{"compound": "ordered Ba2Sb0.5P0.5", "space_group": "P4/mmm", "method": "LDA", "mean atomic volume [Å^3/atom]": 38.4}
{"compound": "AgNaSn2F6", "space_group": "R3", "method": "GGA-PBEsol", "remark": "without LO-TO splitting", "ω_max(Γ) [1/cm]": 417}
{"compound": "Mg4TeO7", "space_group": "R3", "method": "B1WC", "computed energy gap [eV]": 3.50}
{"compound": "CuAu-I-type PdMn", "system": "+1% [001] uniaxial strain", "method": "HSE", "density of electronic states g(E) within roughly 0.4 eV on either side of the Fermi level [states/eV per atom]": 0.240, "highest Γ-point phonon frequency of the simulation cell [1/cm]": 209.4, "largest on-site spin moment [μ_B]": 4.519, "energy difference ΔE with respect to the unstrained lattice [meV atom⁻¹]": 0.540, "uniaxial tensile stress (negative in compression) [GPa]": 0.940, "lab value": "unstrained PdMn (CuAuI type, P4/mmm): ordered moment = 4.4 μB (for Mn, 298 K, neutron diffraction)"}
{"compound": "niobium cobalt aluminum germanide Nb3CoAl3Ge2", "space_group": "P-62m", "method": "GGA-PBEsol", "density of electronic states g(E) within roughly 0.2 eV on either side of the Fermi level [states/eV per atom]": 0.408, "shear modulus (VRH average) [GPa]": 74.41, "Young's modulus (Voigt–Reuss–Hill average) [GPa]": 194.8, "elastic stiffness c11 [GPa]": 247.0, "elastic stiffness c12 [GPa]": 134.0, "elastic stiffness c13 [GPa]": 130.6}
{"compound": "Ru2Cu3", "space_group": "I4/mmm", "method": "r²SCAN+D3(BJ)", "computed energy gap [eV]": 0.00}
{"compound": "ordered BeTe0.5Se0.5", "space_group": "Cmmm", "method": "r²SCAN", "E_form [eV per atom]": -0.61}
{"compound": "silver gold germanide Ag4Au4Ge", "space_group": "I4/mmm", "method": "r²SCAN", "density ρ [g/cc]": 13.69, "nearest-neighbor distance averaged over all atoms [Å]": 2.856, "unit cell dimension a [Å]": 8.621, "unit-cell parameter c [Å]": 4.216, "mean distance between the gold site and the 12 closest atoms [Å]": 2.917}
{"compound": "lead mercury zinc telluride PbHg2ZnTe4", "space_group": "R3m", "method": "WC", "mean atomic volume [Å^3/atom]": 35.9}
{"compound": "Nb-Ru-Ir-Cu compound NbRuIrCu", "space_group": "Pmmm", "method": "mBEEF", "mean atomic volume [Å^3/atom]": 13.8}
{"compound": "ordered Cd0.8Hg0.2Se0.2Te0.8", "space_group": "I-4", "system": "+1.2% [110] uniaxial strain", "method": "rev-vdW-DF2", "computed energy gap [eV]": 0.15}
{"compound": "ordered Sc0.25Ga0.25Al0.5N", "space_group": "P3m1", "method": "GGA-PBEsol", "E_form [eV per atom]": -1.25}
{"compound": "δ′-NbN", "system": "-0.8% [0001] uniaxial strain", "method": "r²SCAN", "mean atomic volume [Å^3/atom]": 10.6, "lab value": "unstrained NbN (P63/mmc): volume = 10.55 Å³/atom (diffraction)"}
{"compound": "titanium niobium gallium carbide TiNbGaC", "space_group": "P6_3mc", "method": "LDA", "E_form [eV per atom]": -0.73}
{"compound": "O", "space_group": "C2/m", "method": "PET-MAD-S 1.6+D3(BJ) (machine-learned potential)", "mean atomic volume [Å^3/atom]": 12.1}
{"compound": "La-Rh compound La2Rh", "space_group": "Fm-3m", "method": "PET-OMat-S (machine-learned potential)", "mean atomic volume [Å^3/atom]": 29.8}
{"compound": "Ba2GeI6", "space_group": "R-3m", "method": "optPBE-vdW", "computed minimum vertical band gap [eV]": 1.687}
{"compound": "RbNaMg2P2", "space_group": "P4mm", "method": "AFQMC", "atomization energy per atom [eV per atom]": 2.744}
{"compound": "W-Ir-Pt compound W2IrPt", "space_group": "Pmmm", "method": "r²SCAN", "E_form [eV per atom]": -0.25}
{"compound": "Ge7C", "space_group": "Cm", "method": "SevenNet-0 (machine-learned potential)", "remark": "doubtful: it relaxed to a cell whose proportions differ from the given one's by over 8%; without LO-TO splitting", "ω_max(Γ) [1/cm]": 529}
{"compound": "Sn3S2Se4", "space_group": "Cm", "system": "+1% (001) biaxial strain", "method": "TASK", "computed energy gap [eV]": 1.48}
{"compound": "scandium titanium platinum nitride ScTi2PtN", "space_group": "I4/mcm", "method": "SevenNet-0 (machine-learned potential)", "elastic stiffness c11 [GPa]": 254.7, "elastic stiffness c12 [GPa]": 141.9, "elastic stiffness c13 [GPa]": 112.6, "elastic stiffness c33 [GPa]": 225.8, "elastic stiffness c44 [GPa]": -19.55}
{"compound": "GaSrB2O6", "space_group": "R-3", "system": "+1% (0001) biaxial strain", "method": "r²SCAN", "softest optical mode frequency at q = 0 (negative if unstable) [1/cm]": 126.0}
{"compound": "magnesium zinc selenide MgZn2Se3", "space_group": "Pmn2_1", "method": "PET-MAD-S 1.6 (machine-learned potential)", "mean atomic volume [Å^3/atom]": 23.9}